## ScIn<sub>3</sub>AlN<sub>5</sub> in Imm2
GGA-PBEsol results
calculated minimum direct band gap: 0.600 eV

## Cd<sub>5</sub>ZnS<sub>4</sub>Te<sub>2</sub> in P3m1
GGA-PBEsol results
remark: without LO-TO splitting
highest phonon wavenumber at q = 0 (without LO–TO splitting): 308 cm-1

## Ce<sub>2</sub>FeGe<sub>4</sub> in Amm2, -2% uniaxial strain along [100]
r²SCAN results
mean density of states in a window of roughly ±0.2 eV centred on E<sub>F</sub>: 1.067 states/eV per atom
spin polarization near E<sub>F</sub>: 32.99 %
largest single-site spin moment (m<sub>max</sub>): 1.756 μ_B

## V<sub>11</sub>Ir in Immm
r²SCAN results
density: 7.874 g/cm³
mean nearest-neighbor separation: 2.540 Å
a-axis lattice constant: 4.241 Å
b-axis lattice constant: 5.966 Å
c: 12.55 Å
⟨d<sub>NN</sub>⟩ (Ir site, 8-fold coordination): 2.599 Å

## Mn<sub>4</sub>NiAl<sub>5</sub> in P4/mmm
LAK results
net magnetic moment μ: 1.11 μ_B/atom
experiment: Ni0.2Mn0.8Al (alloy, Pm-3m): saturation moment per atom 0.62 μB (4 K, vibrating sample magnetometry)

## Be8CoIrAl2 in P-4m2, -0.5% uniaxial strain along [100]
GGA-PBEsol results
elastic strain energy: 0.229 meV atom⁻¹
uniaxial stress σ (positive in tension): -1.811 GPa

## Zr<sub>2</sub>Ti<sub>3</sub>Ge<sub>4</sub> in P2<sub>1</sub>/c, at 2 GPa
PET-MAD-S 1.6 (machine-learned potential) results
atomic volume: 16.9 Å³ per atom

## KAlTe<sub>2</sub> in I4/mcm
HSE results
enthalpy of formation: -0.92 eV/atom

## Au<sub>2</sub>AgSb in P4/mmm
DFT-LDA results
mean Fermi speed: 9.363 10⁵ m/s

## CdCrF6 in R-3
r²SCAN results
largest single-site spin moment (m<sub>max</sub>): 1.726 μ_B

## InAlB<sub>2</sub>P<sub>4</sub> in P3m1, -4.5% biaxial strain in the (0001) plane
SCAN+rVV10 results
atomic volume: 15.6 Å³ per atom

## Cr<sub>2</sub>AlInSe<sub>6</sub> in Cm, spins alternating (001) planes
sX-LDA results
calculated VBM–CBM gap: 0.98 eV

## Cs<sub>2</sub>H<sub>2</sub>Te in C2/c
PET-OMat-S (machine-learned potential) results
enthalpy of formation: -0.65 eV/atom

## Mg<sub>4</sub>Pt<sub>3</sub>Zn in P4/mmm
DFT-LDA results
mean density of states in a window of roughly ±0.2 eV centred on E<sub>F</sub>: 0.278 states/eV per atom

## In3Al4As4Bi3 in R3m
HSE results
remark: doubtful: it includes the strain energy of another functional's geometry
enthalpy of formation: -0.25 eV/atom

## Co2AgS4 in Fd-3m
SCAN results
calculated VBM–CBM gap: 0.00 eV